When Ti$_2$Al (P6$_3$/mmc) is calculated with DFT (PBEsol), the average volume per atom is 16.1 A^3/atom. We ran r²SCAN+D3(BJ) on ordered SbSeBr$_{0.75}$Cl$_{0.25}$ (Cm) and found that its average volume per atom is 29.5 A^3/atom. When ordered YSc$_{0.5}$In$_{0.5}$N$_2$ (Pmmm) (at 2.5 GPa) is calculated with MACE-MPA-0 (machine-learned potential), the average volume per atom is 13.4 A^3/atom. We ran rev-vdW-DF2 on CaAgCdSi$_2$ (I-4m2) and found that its average volume per atom is 20.1 A^3/atom. Experimentally, Ga2S3 (Cc) has a volume of 21.34 Å³/atom (294 K, diffraction). We ran DFT (r2SCAN) on monoclinic gallium(III) sulfide (Cc) and found that its average volume per atom is 22.0 A^3/atom. We ran optB88-vdW on TaIrCo (P6$_3$/mmc) and found that its average volume per atom is 14.2 A^3/atom. We ran TPSS on LiAgPbSnS2Se2 (P1) and found that its average volume per atom is 25.1 A^3/atom. When CoGaF$_6$ (R-3) is calculated with DFT (PBEsol), the average volume per atom is 11.9 A^3/atom. When SrYAlGa$_3$ (R3m) is calculated with DFT (LDA), the average volume per atom is 19.7 A^3/atom. When ordered Hf$_{0.5}$Zr$_{0.5}$S$_{1.5}$Te$_{0.5}$ (P3m1) (+1.5% equibiaxial strain in (0001)) is calculated with optB86b-vdW, the average volume per atom is 24.5 A^3/atom. When HfSeH$_2$ (R3m) is calculated with DFT (LDA), the average volume per atom is 11.3 A^3/atom. We ran DFT (PBEsol) on HgSnSe (P3m1) and found that its average volume per atom is 26.1 A^3/atom.